Relaxed structures from a DFT study of Ag on La's site in La2O3 (Ia-3)

They can include metastable forms and reference structures, such as a clean host or a free molecule. Learned potentials proposed many of the starting structures, and made any amorphous part.

A periodic cell (AgLa31O48, charge -2), relaxed in r2SCAN with forces of up to 0.15 eV/Å left:
80
Lattice="0 0 -11.3787 0 11.3787 0 11.3787 0 0" pbc="T T T"
La 2.847 3.189 -11.372
La 8.532 8.212 -11.371
La 2.846 8.825 -11.371
Ag 1.067 0.209 -11.128
O 4.106 1.473 -10.209
O 7.263 4.207 -10.239
O 1.581 7.136 -10.216
O 9.523 9.729 -9.976
O 1.183 4.119 -9.909
O 6.832 7.237 -9.921
O 4.553 9.794 -9.897
O 7.11 1.136 -9.805
O 10.022 1.804 -9.777
O 4.232 4.534 -9.791
O 9.908 6.768 -9.804
O 1.483 10.132 -9.651
La 5.698 2.83 -8.882
La 11.311 8.555 -8.887
La 8.883 0.034 -8.573
La 8.207 5.647 -8.55
La 2.505 5.697 -8.534
La 3.18 11.375 -8.522
La 11.37 2.828 -8.233
La 5.723 8.536 -8.213
O 1.479 1.16 -7.267
O 9.911 4.525 -7.26
O 4.24 6.848 -7.284
O 7.151 10.233 -7.263
O 4.532 1.585 -7.151
O 1.143 7.271 -7.165
O 6.849 4.084 -7.15
O 10.244 9.795 -7.109
O 7.287 7.138 -6.858
O 9.822 1.477 -6.775
O 1.605 4.24 -6.836
O 4.119 9.9 -6.849
La 2.835 2.503 -5.687
La 8.545 3.162 -5.667
La 5.695 5.68 -5.695
La 11.371 5.69 -5.703
La 2.833 8.196 -5.716
La 8.543 8.873 -5.695
La 0 11.376 -5.685
La 5.691 11.369 -5.691
O 1.594 9.905 -4.583
O 7.247 1.457 -4.545
O 4.097 4.226 -4.532
O 9.775 7.14 -4.546
O 1.171 1.575 -4.239
O 10.231 4.12 -4.233
O 4.526 7.27 -4.242
O 6.833 9.766 -4.248
O 4.216 1.136 -4.109
O 7.142 4.521 -4.101
O 1.46 6.835 -4.129
O 9.912 10.207 -4.106
La 5.671 2.822 -3.176
La 0.007 8.535 -3.157
La 8.217 0.005 -2.839
La 3.165 5.7 -2.848
La 8.866 5.689 -2.848
La 2.504 11.322 -2.841
La 11.373 2.825 -2.518
La 5.695 8.531 -2.522
O 9.736 1.396 -1.851
O 1.485 4.566 -1.572
O 7.134 6.825 -1.614
O 1.383 9.556 -1.609
O 4.263 10.214 -1.596
O 6.765 1.555 -1.476
O 4.525 4.109 -1.476
O 10.215 7.269 -1.475
O 1.677 1.544 -1.264
O 4.117 7.137 -1.155
O 7.267 9.896 -1.168
O 9.799 4.273 -1.15
La 8.576 2.481 -0.04
La 0 5.69 -0.006
La 5.703 5.669 -0.011
La 5.689 11.367 -0.008

A periodic cell (AgLa31O48), relaxed in r2SCAN with forces of up to 0.14 eV/Å left:
80
Lattice="0 0 -11.3787 0 11.3787 0 11.3787 0 0" pbc="T T T"
Ag 0.009 0.005 -11.369
La 5.697 0.009 -11.373
La 0.005 5.694 -11.373
La 5.693 5.696 -11.371
La 2.821 3.15 -11.333
La 2.821 8.915 -11.293
O 10.055 10.035 -10.442
O 4.139 1.474 -10.215
O 7.294 4.222 -10.236
O 1.609 7.111 -10.224
O 10.44 1.423 -10.12
O 1.179 4.118 -9.894
O 6.884 7.291 -9.924
O 4.594 9.8 -9.919
O 7.245 1.158 -9.807
O 4.226 4.501 -9.793
O 9.913 6.895 -9.82
O 1.695 9.988 -9.499
La 5.741 2.84 -8.872
La 0.072 8.535 -8.859
La 8.229 5.696 -8.557
La 8.968 11.353 -8.619
La 3.197 0.008 -8.503
La 2.542 5.69 -8.516
La 0.054 2.825 -8.23
La 5.71 8.543 -8.203
O 9.946 4.512 -7.303
O 4.237 6.859 -7.252
O 7.2 10.236 -7.325
O 1.474 1.173 -7.228
O 6.874 4.118 -7.158
O 10.233 9.81 -7.187
O 4.562 1.628 -7.114
O 1.18 7.256 -7.127
O 9.802 1.454 -6.944
O 1.573 4.2 -6.86
O 7.297 7.151 -6.856
O 4.133 9.922 -6.814
La 0.006 0.004 -5.684
La 5.697 0.009 -5.684
La 2.854 2.511 -5.653
La 8.537 3.173 -5.703
La 0.006 5.695 -5.681
La 5.697 5.696 -5.681
La 2.848 8.22 -5.668
La 8.534 8.88 -5.714
O 7.26 1.469 -4.551
O 4.093 4.241 -4.513
O 9.817 7.192 -4.511
O 1.59 9.939 -4.422
O 6.825 9.763 -4.256
O 1.155 1.579 -4.179
O 10.207 4.133 -4.241
O 4.513 7.275 -4.21
O 7.155 4.53 -4.111
O 1.445 6.881 -4.061
O 9.915 10.22 -4.138
O 4.188 1.154 -4.046
La 5.677 2.845 -3.166
La 11.335 8.567 -3.138
La 8.851 5.706 -2.854
La 8.189 11.377 -2.86
La 3.163 5.693 -2.808
La 2.426 0.037 -2.745
La 11.321 2.86 -2.507
La 5.652 8.548 -2.496
O 9.691 1.41 -1.876
O 7.164 6.886 -1.571
O 4.15 10.232 -1.557
O 1.479 4.497 -1.542
O 10.216 7.273 -1.473
O 6.797 1.595 -1.448
O 4.509 4.1 -1.444
O 0.955 9.967 -1.248
O 9.777 4.281 -1.142
O 4.095 7.169 -1.132
O 7.249 9.913 -1.148
O 1.336 1.353 -0.924
La 8.566 2.474 -0.073
La 8.574 8.241 -0.036

A periodic cell (AgLa31O48, atomic moments summing to 1.8 μB), relaxed in r2SCAN:
80
Lattice="0 0 -11.3787 0 11.3787 0 11.3787 0 0" pbc="T T T"
Ag 0.006 0.006 -11.373
La 5.696 0.009 -11.369
La 8.585 2.461 -11.357
La 0.007 5.695 -11.372
La 5.693 5.694 -11.372
La 2.836 3.166 -11.341
O 9.85 9.951 -10.303
O 4.139 1.48 -10.206
O 7.302 4.223 -10.216
O 1.59 7.191 -10.223
O 10.32 1.538 -9.94
O 1.172 4.141 -9.896
O 6.866 7.293 -9.922
O 4.501 9.81 -9.915
O 7.191 1.158 -9.787
O 4.233 4.532 -9.779
O 9.927 6.89 -9.799
O 1.438 10.317 -9.838
La 5.717 2.852 -8.861
La 0.022 8.585 -8.914
La 8.928 11.368 -8.572
La 3.167 0.038 -8.543
La 2.521 5.723 -8.526
La 8.221 5.702 -8.537
La 0.036 2.834 -8.209
La 5.688 8.551 -8.206
O 9.935 4.526 -7.283
O 4.232 6.867 -7.262
O 7.167 10.229 -7.29
O 1.48 1.171 -7.238
O 1.162 7.3 -7.156
O 10.233 9.802 -7.175
O 4.53 1.601 -7.144
O 6.865 4.115 -7.149
O 9.807 1.462 -6.878
O 7.277 7.159 -6.856
O 4.094 9.933 -6.852
O 1.601 4.235 -6.849
La 0.007 0.008 -5.684
La 5.695 0.006 -5.686
La 2.85 2.519 -5.658
La 8.551 3.173 -5.693
La 0.007 5.694 -5.683
La 5.697 5.698 -5.682
La 2.837 8.218 -5.677
La 8.534 8.871 -5.707
O 7.295 1.457 -4.515
O 4.115 4.23 -4.515
O 9.792 7.157 -4.523
O 1.582 9.928 -4.488
O 1.157 1.587 -4.186
O 10.226 4.09 -4.213
O 4.521 7.278 -4.221
O 6.857 9.794 -4.222
O 4.224 1.162 -4.079
O 7.158 4.521 -4.104
O 1.455 6.866 -4.083
O 9.912 10.22 -4.133
La 5.701 2.84 -3.158
La 11.351 8.555 -3.154
La 2.466 0.021 -2.792
La 3.173 5.687 -2.831
La 8.869 5.672 -2.845
La 8.227 11.353 -2.824
La 11.369 2.812 -2.452
La 5.674 8.531 -2.508
O 1.465 4.504 -1.567
O 7.156 6.854 -1.583
O 4.207 10.232 -1.578
O 9.954 1.078 -1.53
O 6.891 1.58 -1.452
O 10.217 7.248 -1.468
O 4.524 4.097 -1.446
O 1.072 9.852 -1.426
O 4.087 7.167 -1.151
O 7.247 9.912 -1.16
O 1.539 1.44 -1.063
O 9.798 4.204 -1.145
La 8.552 8.228 -0.027
La 2.807 8.93 -0.01

A periodic cell (AgLa31O48, charge +2), relaxed in r2SCAN with forces of up to 0.17 eV/Å left:
80
Lattice="0 0 -11.3787 0 11.3787 0 11.3787 0 0" pbc="T T T"
La 8.564 2.449 -11.349
La 2.835 3.162 -11.317
O 9.994 10.05 -10.494
O 4.15 1.473 -10.218
O 7.316 4.205 -10.223
O 1.586 7.221 -10.227
O 10.488 1.383 -10.054
O 1.325 10.488 -9.998
O 1.161 4.152 -9.91
O 6.866 7.295 -9.942
O 4.43 9.796 -9.936
O 7.218 1.152 -9.794
O 4.213 4.511 -9.809
O 9.935 6.945 -9.8
La 5.722 2.857 -8.862
La 0.029 8.568 -8.927
La 8.924 11.339 -8.574
La 3.16 0.065 -8.545
La 2.52 5.717 -8.527
La 8.22 5.715 -8.54
La 0.067 2.838 -8.217
La 5.672 8.541 -8.218
O 9.939 4.509 -7.301
O 4.218 6.868 -7.27
O 7.173 10.226 -7.31
O 1.471 1.161 -7.227
O 4.51 1.574 -7.17
O 6.872 4.112 -7.164
O 1.156 7.31 -7.179
O 10.228 9.797 -7.22
O 9.792 1.443 -6.952
O 1.574 4.215 -6.866
O 7.262 7.158 -6.867
O 4.077 9.939 -6.873
La 11.377 0.002 -5.689
La 2.856 2.521 -5.661
La 8.54 3.162 -5.709
La 5.685 5.683 -5.695
La 11.374 5.693 -5.692
La 2.838 8.219 -5.671
La 8.527 8.854 -5.728
La 5.685 11.377 -5.69
O 7.297 1.438 -4.514
O 4.107 4.22 -4.511
O 9.795 7.161 -4.511
O 1.582 9.936 -4.432
O 1.153 1.586 -4.162
O 10.224 4.069 -4.207
O 4.51 7.263 -4.224
O 6.87 9.802 -4.217
O 9.905 10.216 -4.155
O 4.205 1.158 -4.069
O 7.158 4.514 -4.119
O 1.438 6.867 -4.085
La 5.711 2.843 -3.165
La 11.31 8.536 -3.169
La 8.856 5.65 -2.852
La 2.454 0.037 -2.81
La 3.158 5.672 -2.839
La 8.216 11.314 -2.84
La 11.34 2.808 -2.456
La 5.651 8.527 -2.527
O 1.441 4.43 -1.586
O 7.162 6.871 -1.58
O 4.16 10.23 -1.586
O 10.213 7.226 -1.475
O 10.05 0.888 -1.386
O 6.943 1.579 -1.448
O 4.505 4.079 -1.445
O 0.886 9.995 -1.331
O 4.069 7.175 -1.155
O 7.224 9.905 -1.165
O 9.794 4.157 -1.149
O 1.381 1.327 -0.891
La 8.54 8.215 -0.065
La 5.688 0 0
Ag 11.377 -0.001 -0.002
La 0.001 5.692 -0.004
La 5.691 5.683 -0.006
La 2.81 8.928 -0.041

A periodic cell (AgLa31O48, charge -4), relaxed in r2SCAN with forces of up to 0.11 eV/Å left:
80
Lattice="0 0 -11.3787 0 11.3787 0 11.3787 0 0" pbc="T T T"
La 5.658 5.697 -11.37
La 8.52 8.223 -11.36
La 2.806 3.125 -11.349
La 2.794 8.882 -11.315
Ag 0.663 0.659 -10.718
O 7.216 4.23 -10.27
O 1.563 7.084 -10.292
O 4.188 1.507 -10.237
O 9.543 9.769 -10.003
O 1.141 4.186 -9.874
O 6.835 7.247 -9.903
O 4.646 9.817 -9.928
O 7.086 1.091 -9.818
O 4.228 4.54 -9.755
O 9.87 6.77 -9.81
O 9.698 2.123 -9.578
O 1.809 9.688 -9.245
La 5.702 2.818 -8.896
La 11.312 8.538 -8.849
La 3.123 0.031 -8.571
La 8.881 0.062 -8.587
La 8.215 5.623 -8.559
La 2.482 5.701 -8.562
La 0.03 2.808 -8.255
La 5.717 8.567 -8.217
O 4.235 6.856 -7.296
O 7.18 10.243 -7.275
O 1.504 1.142 -7.192
O 4.54 1.626 -7.151
O 9.905 4.557 -7.214
O 6.859 4.084 -7.143
O 1.106 7.213 -7.15
O 10.213 9.773 -7.107
O 7.282 7.127 -6.853
O 1.626 4.227 -6.839
O 4.165 9.906 -6.818
O 9.813 1.449 -6.738
La 2.82 8.214 -5.759
La 5.697 0.009 -5.722
La 2.816 2.482 -5.677
La 8.566 3.158 -5.662
La 0.007 5.656 -5.683
La 5.671 5.674 -5.706
La 8.546 8.859 -5.697
La 0.001 11.357 -5.693
O 1.569 9.869 -4.61
O 7.247 1.475 -4.545
O 4.08 4.235 -4.52
O 9.766 7.118 -4.539
O 1.086 1.561 -4.295
O 4.521 7.28 -4.252
O 6.838 9.768 -4.26
O 4.23 1.109 -4.163
O 10.24 4.104 -4.199
O 7.125 4.525 -4.101
O 1.472 6.835 -4.134
O 9.905 10.181 -4.091
La 5.622 2.821 -3.165
La 0.018 8.521 -3.155
La 8.223 0.019 -2.859
La 3.159 5.719 -2.811
La 8.855 5.68 -2.832
La 2.528 11.312 -2.841
La 0.061 2.793 -2.498
La 5.675 8.546 -2.522
O 9.771 1.375 -1.836
O 2.125 1.805 -1.685
O 1.448 4.643 -1.566
O 7.116 6.841 -1.612
O 1.377 9.539 -1.609
O 4.27 10.216 -1.605
O 6.772 1.569 -1.51
O 4.558 4.166 -1.473
O 10.178 7.288 -1.477
O 9.772 4.272 -1.165
O 7.287 9.903 -1.2
O 4.102 7.18 -1.135
La 8.539 2.531 -0.067
La 5.686 0.002 -0.022
La 11.357 5.686 0.001

A periodic cell (AgLa31O48, charge -3, atomic moments summing to 0.5 μB), relaxed in r2SCAN:
80
Lattice="0 0 -11.3787 0 11.3787 0 11.3787 0 0" pbc="T T T"
La 8.529 8.211 -11.363
La 2.811 8.882 -11.351
La 2.803 3.131 -11.339
Ag 0.654 0.657 -10.723
O 4.191 1.493 -10.231
O 7.261 4.222 -10.241
O 1.578 7.13 -10.239
O 9.539 9.744 -9.991
O 1.149 4.192 -9.885
O 6.826 7.245 -9.91
O 4.592 9.816 -9.901
O 7.13 1.141 -9.802
O 9.991 1.817 -9.789
O 4.234 4.539 -9.764
O 9.893 6.772 -9.811
O 1.591 9.99 -9.562
La 5.705 2.832 -8.881
La 11.324 8.555 -8.877
La 3.131 0.041 -8.576
La 8.881 0.027 -8.571
La 2.501 5.707 -8.546
La 8.208 5.655 -8.548
La 0.04 2.803 -8.247
La 5.708 8.559 -8.209
O 9.916 4.533 -7.262
O 4.24 6.858 -7.28
O 7.153 10.24 -7.265
O 1.492 1.148 -7.187
O 1.136 7.258 -7.157
O 4.538 1.615 -7.145
O 6.858 4.097 -7.141
O 10.228 9.79 -7.106
O 7.282 7.143 -6.851
O 9.812 1.478 -6.79
O 1.615 4.234 -6.84
O 4.115 9.915 -6.845
La 5.678 -0.001 -5.704
La 11.369 0.001 -5.677
La 2.832 2.499 -5.673
La 8.557 3.17 -5.672
La 5.689 5.688 -5.69
La 11.377 5.676 -5.7
La 2.828 8.207 -5.724
La 8.536 8.875 -5.695
O 7.248 1.468 -4.553
O 9.768 7.132 -4.556
O 1.568 9.893 -4.605
O 4.096 4.24 -4.521
O 1.14 1.576 -4.249
O 10.238 4.113 -4.226
O 4.527 7.282 -4.237
O 6.823 9.77 -4.248
O 4.222 1.137 -4.12
O 7.142 4.527 -4.098
O 1.466 6.827 -4.132
O 9.897 10.2 -4.097
La 5.654 2.83 -3.172
La 0.014 8.529 -3.167
La 8.21 0.015 -2.848
La 3.168 5.71 -2.82
La 8.873 5.685 -2.844
La 2.503 11.324 -2.822
La 0.027 2.81 -2.498
La 5.684 8.536 -2.504
O 9.745 1.389 -1.843
O 1.477 4.59 -1.565
O 7.131 6.823 -1.608
O 1.389 9.536 -1.634
O 4.274 10.229 -1.589
O 6.772 1.568 -1.487
O 4.532 4.117 -1.465
O 10.198 7.282 -1.482
O 1.813 1.589 -1.387
O 9.787 4.274 -1.151
O 7.283 9.897 -1.179
O 4.113 7.153 -1.139
La 8.554 2.501 -0.056
La 0.001 5.702 -0.01
La 5.675 5.677 -0.001
La 5.703 11.371 0.001

A periodic cell (AgLa31O48, charge -1, atomic moments summing to 0.9 μB), relaxed in r2SCAN with forces of up to 0.15 eV/Å left:
80
Lattice="0 0 -11.3787 0 11.3787 0 11.3787 0 0" pbc="T T T"
Ag 0.006 0.007 -11.372
La 5.699 0.007 -11.369
La 0.01 5.697 -11.374
La 5.697 5.693 -11.374
La 2.826 3.152 -11.349
La 2.809 8.917 -11.322
O 9.891 9.945 -10.299
O 4.131 1.474 -10.212
O 7.294 4.224 -10.229
O 1.603 7.121 -10.225
O 10.302 1.556 -9.989
O 1.177 4.12 -9.899
O 6.87 7.282 -9.914
O 4.594 9.803 -9.909
O 7.198 1.165 -9.797
O 4.236 4.533 -9.782
O 9.909 6.855 -9.812
O 1.654 10.025 -9.543
La 5.715 2.85 -8.878
La 0.038 8.552 -8.877
La 8.948 11.371 -8.613
La 3.189 0.004 -8.518
La 2.523 5.69 -8.519
La 8.218 5.692 -8.545
La 0.032 2.826 -8.23
La 5.715 8.551 -8.196
O 9.934 4.521 -7.29
O 4.237 6.858 -7.262
O 7.182 10.24 -7.299
O 1.478 1.172 -7.24
O 6.866 4.108 -7.152
O 10.235 9.807 -7.163
O 4.562 1.619 -7.124
O 1.171 7.266 -7.133
O 9.806 1.467 -6.886
O 1.589 4.219 -6.841
O 7.291 7.15 -6.847
O 4.126 9.92 -6.82
La 0.004 0.009 -5.682
La 5.693 0.005 -5.681
La 2.857 2.511 -5.665
La 8.547 3.179 -5.686
La 0.004 5.698 -5.685
La 5.695 5.692 -5.685
La 2.845 8.213 -5.676
La 8.536 8.882 -5.708
O 7.264 1.47 -4.549
O 4.096 4.242 -4.517
O 9.796 7.173 -4.524
O 1.581 9.924 -4.485
O 1.16 1.587 -4.205
O 10.222 4.128 -4.235
O 4.527 7.279 -4.217
O 6.831 9.769 -4.244
O 4.207 1.156 -4.065
O 7.154 4.535 -4.106
O 1.456 6.866 -4.08
O 9.912 10.217 -4.126
La 5.68 2.844 -3.171
La 11.361 8.561 -3.138
La 8.2 0.01 -2.85
La 2.442 0.014 -2.757
La 3.172 5.705 -2.816
La 8.867 5.697 -2.845
La 11.348 2.836 -2.492
La 5.666 8.546 -2.489
O 9.735 1.364 -1.824
O 1.482 4.53 -1.557
O 7.153 6.862 -1.588
O 4.194 10.234 -1.562
O 6.795 1.587 -1.459
O 4.518 4.106 -1.454
O 10.212 7.271 -1.468
O 1.086 9.835 -1.38
O 7.26 9.916 -1.157
O 1.5 1.445 -1.069
O 9.79 4.27 -1.137
O 4.099 7.167 -1.132
La 8.578 2.473 -0.049
La 8.564 8.239 -0.015

A periodic cell (AgLa31O48, charge +1, atomic moments summing to 0.9 μB), relaxed in r2SCAN with forces of up to 0.12 eV/Å left:
80
Lattice="0 0 -11.3787 0 11.3787 0 11.3787 0 0" pbc="T T T"
Ag 0.001 0.011 -11.37
La 5.693 0.009 -11.374
La 0.001 5.699 -11.373
La 5.691 5.697 -11.371
La 2.817 8.927 -11.365
La 2.829 3.16 -11.321
O 10.021 10.041 -10.456
O 4.148 1.478 -10.212
O 7.301 4.225 -10.22
O 1.6 7.173 -10.219
O 10.45 1.415 -10.082
O 1.169 4.142 -9.898
O 6.874 7.3 -9.927
O 4.505 9.802 -9.922
O 7.23 1.159 -9.798
O 4.221 4.512 -9.791
O 9.922 6.922 -9.809
O 1.513 10.239 -9.736
La 5.733 2.852 -8.863
La 0.048 8.549 -8.889
La 8.948 11.352 -8.594
La 3.186 0.048 -8.517
La 2.532 5.71 -8.515
La 8.224 5.712 -8.544
La 0.059 2.838 -8.221
La 5.692 8.548 -8.208
O 9.944 4.518 -7.298
O 4.229 6.87 -7.253
O 7.186 10.235 -7.314
O 1.474 1.177 -7.221
O 6.868 4.124 -7.158
O 10.231 9.806 -7.2
O 4.54 1.612 -7.133
O 1.175 7.297 -7.146
O 9.802 1.453 -6.941
O 1.576 4.213 -6.859
O 7.28 7.162 -6.859
O 4.101 9.936 -6.843
La 0.003 0.004 -5.683
La 5.692 0.011 -5.685
La 8.536 3.173 -5.714
La 0.006 5.701 -5.685
La 5.695 5.699 -5.682
La 2.85 8.225 -5.653
La 8.531 8.874 -5.716
La 2.857 2.522 -5.647
O 7.284 1.462 -4.525
O 4.106 4.237 -4.51
O 9.809 7.181 -4.509
O 1.586 9.944 -4.424
O 1.153 1.59 -4.169
O 10.211 4.103 -4.223
O 4.517 7.274 -4.207
O 6.843 9.788 -4.236
O 4.2 1.16 -4.052
O 7.157 4.524 -4.111
O 1.443 6.879 -4.067
O 9.908 10.222 -4.144
La 5.69 2.849 -3.158
La 11.325 8.561 -3.149
La 2.436 0.046 -2.772
La 3.161 5.682 -2.822
La 8.85 5.689 -2.85
La 8.196 11.349 -2.849
La 11.337 2.848 -2.48
La 5.652 8.549 -2.501
O 9.869 1.159 -1.631
O 1.462 4.474 -1.555
O 7.16 6.883 -1.572
O 4.154 10.24 -1.567
O 10.215 7.257 -1.47
O 6.877 1.595 -1.446
O 4.508 4.095 -1.438
O 0.928 9.986 -1.284
O 9.784 4.223 -1.15
O 7.239 9.919 -1.153
O 4.082 7.172 -1.146
O 1.359 1.356 -0.911
La 8.563 2.472 -0.006
La 8.554 8.233 -0.046

A periodic cell (AgLa31O48, charge -2), relaxed in r2SCAN with forces of up to 0.12 eV/Å left:
80
Lattice="0 0 -11.3787 0 11.3787 0 11.3787 0 0" pbc="T T T"
La 0.015 0.006 -11.35
La 5.673 5.71 -11.359
La 8.512 8.207 -11.362
La 2.861 8.895 -11.33
La 5.668 11.363 -11.333
O 4.32 1.651 -10.506
O 7.273 4.226 -10.23
O 1.587 7.144 -10.217
O 9.771 9.913 -10.219
O 4.748 9.536 -10.115
O 10.214 1.589 -9.909
O 1.136 4.113 -9.91
O 6.886 7.234 -9.888
O 7.181 1.142 -9.775
O 4.205 4.572 -9.78
O 9.93 6.842 -9.805
O 1.393 10.179 -9.822
La 5.644 2.801 -8.892
La -0.001 8.536 -8.86
La 2.494 5.684 -8.531
La 8.201 5.689 -8.53
La 8.863 11.377 -8.532
La 0.023 2.818 -8.196
La 5.652 8.574 -8.203
Ag 2.68 10.744 -8.096
O 9.935 4.523 -7.267
O 4.199 6.845 -7.282
O 7.153 10.234 -7.283
O 1.397 1.204 -7.202
O 6.893 4.159 -7.176
O 1.122 7.254 -7.141
O 10.197 9.776 -7.148
O 4.75 1.852 -6.958
O 9.766 1.458 -6.843
O 1.586 4.232 -6.837
O 7.258 7.159 -6.838
O 4.161 9.859 -6.699
La 5.669 0.049 -5.736
La 2.858 2.477 -5.741
La 8.506 3.176 -5.711
La 5.664 5.664 -5.72
La 11.367 5.677 -5.678
La 2.828 8.199 -5.688
La 8.505 8.865 -5.685
La 0.018 11.373 -5.711
O 7.28 1.48 -4.516
O 4.078 4.228 -4.517
O 9.766 7.141 -4.518
O 1.567 9.9 -4.515
O 1.138 1.564 -4.203
O 10.19 4.093 -4.223
O 4.529 7.264 -4.231
O 6.848 9.804 -4.227
O 4.211 1.148 -4.078
O 7.128 4.531 -4.11
O 1.44 6.851 -4.094
O 9.91 10.206 -4.103
La 5.673 2.835 -3.166
La 11.363 8.538 -3.162
La 8.202 0.006 -2.847
La 3.171 5.697 -2.845
La 8.838 5.679 -2.84
La 2.5 11.374 -2.838
La 11.373 2.833 -2.517
La 5.671 8.555 -2.518
O 9.923 1.158 -1.576
O 1.444 4.536 -1.611
O 7.135 6.853 -1.582
O 4.21 10.226 -1.608
O 6.88 1.588 -1.482
O 4.53 4.148 -1.479
O 10.192 7.269 -1.46
O 1.134 9.803 -1.462
O 1.57 1.467 -1.159
O 9.781 4.226 -1.158
O 4.081 7.162 -1.167
O 7.302 9.9 -1.202
La 8.517 2.504 -0.002
La 2.859 3.168 0
La 0.002 5.688 -0.003

A periodic cell (AgLa31O48), relaxed in r2SCAN with forces of up to 0.21 eV/Å left:
80
Lattice="0 0 -11.3787 0 11.3787 0 11.3787 0 0" pbc="T T T"
La 0.018 5.687 -11.37
La 2.823 3.136 -11.338
La 2.783 8.92 -11.325
La 0.013 11.362 -11.339
O 7.279 4.233 -10.214
O 1.601 7.122 -10.218
O 9.727 9.911 -10.217
O 4.124 1.358 -10.076
O 10.203 1.586 -9.923
O 1.186 4.102 -9.923
O 6.827 7.288 -9.924
O 4.515 9.863 -9.853
O 1.31 10.079 -9.934
O 7.149 1.169 -9.806
O 4.237 4.497 -9.792
O 9.908 6.833 -9.804
La 5.733 2.877 -8.88
La 0.007 8.553 -8.859
La 8.851 0 -8.533
La 2.523 5.692 -8.535
La 8.225 5.687 -8.532
Ag 4.083 11.376 -8.533
La 0.007 2.826 -8.204
La 5.731 8.499 -8.186
O 9.908 4.543 -7.261
O 4.238 6.877 -7.271
O 7.149 10.207 -7.261
O 4.512 1.516 -7.215
O 1.312 1.3 -7.136
O 6.825 4.088 -7.142
O 1.181 7.273 -7.141
O 10.199 9.793 -7.141
O 4.125 10.02 -6.988
O 1.606 4.257 -6.853
O 7.279 7.144 -6.855
O 9.728 1.466 -6.847
La 0.018 0.014 -5.729
La 2.781 2.457 -5.741
La 8.544 3.182 -5.682
La 0.018 5.683 -5.693
La 5.674 5.692 -5.67
La 2.82 8.24 -5.73
La 8.549 8.859 -5.681
La 5.729 11.372 -5.644
O 7.271 1.46 -4.523
O 4.095 4.227 -4.535
O 9.803 7.144 -4.535
O 1.607 9.916 -4.541
O 1.178 1.579 -4.182
O 10.235 4.1 -4.217
O 4.509 7.309 -4.247
O 6.834 9.796 -4.225
O 4.237 1.145 -4.134
O 7.143 4.533 -4.093
O 1.495 6.866 -4.136
O 9.912 10.197 -4.088
La 5.663 2.851 -3.186
La 0.014 8.525 -3.171
La 3.17 5.686 -2.845
La 8.876 5.689 -2.845
La 2.517 11.377 -2.842
La 8.232 11.374 -2.843
La 0.019 2.837 -2.505
La 5.668 8.523 -2.505
O 9.909 1.175 -1.601
O 1.494 4.508 -1.553
O 7.144 6.841 -1.59
O 4.24 10.228 -1.555
O 6.837 1.584 -1.466
O 10.232 7.267 -1.463
O 1.177 9.793 -1.503
O 4.51 4.069 -1.442
O 9.801 4.228 -1.156
O 4.094 7.151 -1.159
O 7.268 9.916 -1.163
O 1.61 1.455 -1.14
La 5.729 0.011 -0.047
La 8.551 2.513 -0.005
La 5.668 5.686 -0.015
La 8.545 8.197 -0.006

A periodic cell (AgLa31O48, charge +2), relaxed in r2SCAN with forces of up to 0.37 eV/Å left:
80
Lattice="0 0 -11.3787 0 11.3787 0 11.3787 0 0" pbc="T T T"
La 2.834 3.153 -11.357
La 0.009 5.71 -11.37
La 11.37 0.12 -11.331
O 7.257 4.249 -10.213
O 1.589 7.278 -10.173
O 9.835 9.923 -10.247
O 4.096 1.353 -10.079
O 10.107 1.693 -9.956
O 1.165 4.118 -9.932
O 6.83 7.306 -9.928
O 7.135 1.157 -9.804
O 4.217 4.507 -9.799
O 4.371 9.858 -9.849
O 9.946 6.9 -9.738
O 0.914 11.178 -9.075
La 5.717 2.869 -8.873
La 11.368 8.58 -8.8
Ag 4.029 0 -8.531
La 2.505 5.684 -8.537
La 8.233 5.683 -8.534
La 8.877 11.373 -8.548
La 0 2.775 -8.283
La 5.712 8.502 -8.201
O 1.197 0.484 -7.793
O 9.943 4.474 -7.322
O 4.213 6.868 -7.276
O 7.151 10.205 -7.282
O 4.441 1.51 -7.213
O 6.838 4.067 -7.148
O 1.158 7.259 -7.147
O 10.161 9.722 -7.13
O 4.102 10.02 -6.987
O 9.827 1.434 -6.855
O 1.598 4.1 -6.901
O 7.259 7.127 -6.862
La 2.899 2.514 -5.667
La 8.561 3.146 -5.703
La 0.011 5.649 -5.709
La 5.687 5.679 -5.699
La 2.831 8.223 -5.712
La 8.534 8.816 -5.679
La 11.364 11.288 -5.694
La 5.75 11.361 -5.664
O 4.071 4.179 -4.554
O 7.293 1.443 -4.528
O 9.835 7.129 -4.526
O 1.608 9.896 -4.486
O 1.187 1.578 -4.34
O 4.519 7.28 -4.251
O 10.228 4.094 -4.24
O 6.852 9.8 -4.229
O 4.244 1.154 -4.127
O 7.143 4.519 -4.114
O 1.488 6.847 -4.139
O 9.941 10.185 -4.108
La 5.705 2.837 -3.168
La 0.02 8.511 -3.148
La 3.162 5.676 -2.856
La 8.867 5.683 -2.853
La 2.525 11.377 -2.844
La 8.243 11.368 -2.841
La 0.017 2.857 -2.537
La 5.704 8.527 -2.538
O 9.953 1.166 -1.567
O 1.485 4.523 -1.559
O 7.144 6.849 -1.593
O 4.24 10.207 -1.575
O 6.832 1.551 -1.469
O 4.522 4.084 -1.451
O 10.227 7.267 -1.456
O 1.183 9.804 -1.336
O 1.606 1.478 -1.191
O 9.832 4.241 -1.175
O 4.075 7.169 -1.164
O 7.281 9.919 -1.161
La 2.899 8.823 -0.065
La 8.513 2.562 -0.029
La 5.69 5.69 -0.003
La 8.557 8.217 0
La 5.733 11.377 -0.026
